rhombohedral Bi$_{2}$Se$_{3}$ (space group R$\bar{3}$m) (uniaxially strained by -0.5% along [11$\bar{2}$0]) was studied in HSE06+D3, where its volume equals 29.1 Å³/atom. In experiments on unstrained Bi2Se3 (R-3m), the volume is 28.38 Å³/atom (diffraction).

In$_{4}$LiY$_{5}$ (space group P4/mmm) (4 GPa) was studied in GGA-PBEsol, where its volume equals 23.7 Å³/atom.

BeCd5Te6 (space group P3m1) (+2.4% biaxial strain in the (11-20) plane) was studied in r²SCAN, where its volume equals 34.0 Å³/atom.

Bi$_{4}$S$_{2}$TeSeCl$_{4}$ (space group Cm) was studied in rev-vdW-DF2, where its volume equals 29.8 Å³/atom.

Within HSE, ScInAl2N4 (space group Cmmm) (at 6 GPa) is found to have a volume of 10.1 Å³/atom.

Rh$_{5}$MgP (space group P4/mmm) was studied in GGA-PBEsol, where its volume equals 14.0 Å³/atom.

CuCo$_{4}$W (space group F$\bar{4}$3m) was studied in GGA-PBEsol, where its volume equals 11.1 Å³/atom.

Hf$_{3}$SSe$_{3}$Te$_{2}$ (space group Cm) (-0.8% equibiaxial strain in (100)) was studied in rev-vdW-DF2, where its volume equals 26.1 Å³/atom.

Li$_{3}$PO$_{4}$ (space group I$\bar{4}$2m) was studied in r2SCAN-L, where its volume equals 9.5 Å³/atom. In the lab, Li3PO4 (Pnma) shows a volume of 9.89 Å³/atom (diffraction).

η-Sn$_{4}$Au (space group Ccce) (uniaxially strained by +3% along [010]) was studied in r²SCAN, where its volume equals 25.8 Å³/atom. When unstrained Sn4Au (Aea2) is measured, the volume is 24.84 Å³/atom (diffraction).

Within r2SCAN+D3(BJ), ZrTeS$_{4}$ (space group P2/m) is found to have a volume of 23.7 Å³/atom.

Within r²SCAN, Ta4InGa (space group C2/m) (+1% biaxial strain in the (001) plane) is found to have a volume of 18.2 Å³/atom.